Calculated properties

- beta-Si3N4 (P63/m), -1.5% uniaxial strain along [11-20]: r²SCAN static dielectric constant 8 [observed: unstrained Si3N4 (P63/m): static permittivity = 7.9 (ceramic, hot-pressed, at 10 GHz)]
- 10H-silicon carbide (P3m1, #156), at 12 GPa: r²SCAN static dielectric constant 10 [observed: SiC (6H, P63mc) at ambient pressure: static permittivity = 10 (300 K)]
- SrPdF6 (Fm-3m), +3% biaxial strain in the (001) plane, other dimensions held: r²SCAN static dielectric constant 5
- barium oxide (BaO) (P63mc, #186): DFT-LDA static dielectric constant 14 [observed: BaO (Fm-3m): static permittivity = 34 (298 K)]
- chalcopyrite magnesium silicon arsenide (I-42d, #122), sheared by +3.6% between the [001] and [100] axes: r²SCAN static dielectric constant 11
- Li2PtO3 (C2/m), +0.75% uniaxial strain along [100]: GGA-PBEsol static dielectric constant 20
- KInO2 (R-3m, #166): GGA-PBEsol static dielectric constant 10
- AgCdAsS4 (I-4, #82), keeping the AgZnAsS4 lattice: r²SCAN static dielectric constant 10
- Sr2CaB2O6 (C2/m, #12): r²SCAN+D4 static dielectric constant 11
- ordered Mg0.5Hg0.5S (R-3m, #166): SG4 static dielectric constant 9
- BiInO3 (Pna21), -1.2% biaxial strain in the (001) plane: GGA-PBEsol static dielectric constant 32 [observed: BiInO3 (Pnma): static permittivity = 45 (film, impedance analyser)]
- wolframite-type scandium niobate, +2% uniaxial deformation along [001]: r²SCAN static dielectric constant 27